Benchmark for Dy2Co3Si5 (C2/c)

### Volume
| source | value | notes |
|---|---|---|
| PBE | 14.79 Å³/atom | calculated |
| r2SCAN | 14.55 Å³/atom | calculated |
| lab | 14.69 Å³/atom | diffraction |